Calculated properties

We ran r2SCAN+U on Cu3As4O6F6 (space group I23) and found that its V/N is 14 Å³/atom.
When Sr10Al2ClF25 (space group Fd-3m) is calculated with r2SCAN, the V/N is 14 Å³/atom. Experimentally, Sr10Al2ClF25 (Fd-3m) has a volume of 14.57 Å³/atom (diffraction).